Crystal; Space group; Theory; Result; experiment
TeO2 (tellurium(IV) oxide); C2/c; PET-MAD-S 1.6+D3(BJ) (machine-learned potential); cell volume per atom 15.2 Å³/atom; TeO2 (P41212): volume 14.66 Å³/atom (diffraction)
YNi2O6; P-31m; WC; net spin moment 0.07 Bohr magnetons per atom; -
NaBiTi2O6 (BNT); C2/c; HSE06; Debye characteristic temperature from elastic data 298.7 K; -
WHfSi3C5; P3m1; PBEsol; cell volume per atom 11.8 Å³/atom; -